Calculated properties

CrTc$_{4}$Si$_{3}$ (chromium technetium silicide) [I4/mcm, No. 140] by r²SCAN -> V/N 13 Å³/atom
NiMoO4 [Cmcm] by r²SCAN+U -> V/N 13 Å³/atom
B1 ZrC by r²SCAN -> V/N 13 Å³/atom; vs observed: volume = 12.98 Å³/atom (298 K, diffraction)
K$_{3}$OsN$_{3}$ (potassium osmium nitride) [P6$_{3}$/m, No. 176] by r²SCAN -> V/N 23 Å³/atom
AgCuSb$_{2}$S$_{4}$ [P2$_{1}$/m, No. 11] by r²SCAN -> V/N 22 Å³/atom
BaSr$_{2}$Al$_{2}$Ge$_{2}$ (barium strontium aluminum germanide) [Immm, No. 71] by r²SCAN -> V/N 30 Å³/atom
SrPbNdCoTi$_{2}$O$_{9}$ [P3c1, No. 158] by r²SCAN+rVV10 -> V/N 11 Å³/atom
LuBO$_{3}$ [C2/c, No. 15] by r²SCAN -> V/N 11 Å³/atom; vs observed: LuBO3 (R-3c): volume = 11.31 Å³/atom (diffraction)
ZnSi$_{2}$Te [R3m, No. 160] by r²SCAN+rVV10 -> V/N 24 Å³/atom
Hf$_{2}$Zr$_{2}$CN$_{3}$ [R$\bar{3}$m, No. 166] by r²SCAN -> V/N 12 Å³/atom
TiMoSi$_{4}$ (titanium molybdenum silicide) [Cccm, No. 66] by PBEsol -> V/N 14 Å³/atom
InSnI3 [R3c] by r²SCAN+rVV10 -> V/N 44 Å³/atom
GeSb2 [P-3m1] by r²SCAN+rVV10 -> V/N 26 Å³/atom
Ba$_{4}$Zn$_{3}$Ga$_{5}$ intermetallic [P$\bar{6}$m2, No. 187] by r²SCAN -> V/N 29 Å³/atom
CsGaSe$_{2}$ (cesium gallium selenide) [C2/c, No. 15] by HSE06 -> V/N 36 Å³/atom
FeSc(BO$_{3}$)$_{2}$ [R$\bar{3}$, No. 148] by r²SCAN+U -> V/N 10 Å³/atom
Bi$_{2}$S$_{3}$ (bismuth sulfide) [P$\bar{3}$m1, No. 164] by r²SCAN+D4 -> V/N 27 Å³/atom; vs observed: Bi2S3 (Pnma): volume = 25.35 Å³/atom (diffraction)
Al2WO6 [P42/mnm] by r²SCAN+U -> V/N 10 Å³/atom
SnGeS2 [Pmn21] by rev-vdW-DF2 -> V/N 23 Å³/atom
CuScO$_{2}$ (copper scandium oxide) [P3m1, No. 156] by r²SCAN+U -> V/N 12 Å³/atom; vs observed: CuScO2 (P63/mmc): volume = 12.77 Å³/atom (50 K, diffraction)
RbGdTi$_{2}$O$_{6}$ (rubidium gadolinium titanium oxide) [Cmc2$_{1}$, No. 36] by r²SCAN -> V/N 12 Å³/atom
Al9PbBi2Sb7Te [R3m] by r²SCAN -> V/N 31 Å³/atom
HfTa$_{11}$C$_{6}$ (hafnium tantalum carbide) [P$\bar{3}$m1, No. 164] by r²SCAN -> V/N 14 Å³/atom
CaCu$_{3}$Se$_{3}$ (calcium copper selenide) [P6$_{3}$/mmc, No. 194] by r²SCAN+rVV10 -> V/N 20 Å³/atom
BaCa2Cd6P6 [P-31m] by r²SCAN -> V/N 24 Å³/atom
KCu2ScB2S6 [P-3] by HSEsol -> V/N 22 Å³/atom
RhVO4 [Cc] by r²SCAN+U -> V/N 10 Å³/atom
Cs$_{4}$BiSb$_{3}$ (cesium bismuth antimonide) [P2$_{1}$, No. 4] by r²SCAN -> V/N 49 Å³/atom
Na$_{9}$Cr$_{5}$O$_{10}$ (sodium chromium oxide) [P$\bar{3}$m1, No. 164] by r²SCAN -> V/N 13 Å³/atom
BeTa$_{2}$SiO$_{8}$ [I$\bar{4}$m2, No. 119] by HSE06 -> V/N 10 Å³/atom
TiSeS [R3m, No. 160] by r²SCAN+rVV10 -> V/N 21 Å³/atom
Li2TiOF4 [Pnma] by r²SCAN+rVV10 -> V/N 12 Å³/atom